Q: What does SevenNet-l3i5 (machine-learned potential) give for SnHgSTe [R3m, No. 160]?
A: The volume is 27.1 Å³/atom.

Q: What does DFT-LDA give for Ag [Im-3m] (+1.2% uniaxial strain along [001])?
A: The volume is 16.3 Å³/atom.
In the lab, unstrained Ag (Fm-3m) shows a volume of 16.87 Å³/atom (diffraction).

Q: What does EAM (force field) give for TaPd2Au [I4/mmm] (remark: doubtful: it relaxed to a cell whose proportions differ from the given one's by over 8%)?
A: The volume is 16.3 Å³/atom.

Task: estimate the AM05 result for PbMgS₂ [Pmc2₁, No. 26].
Answer: volume 27.4 Å³/atom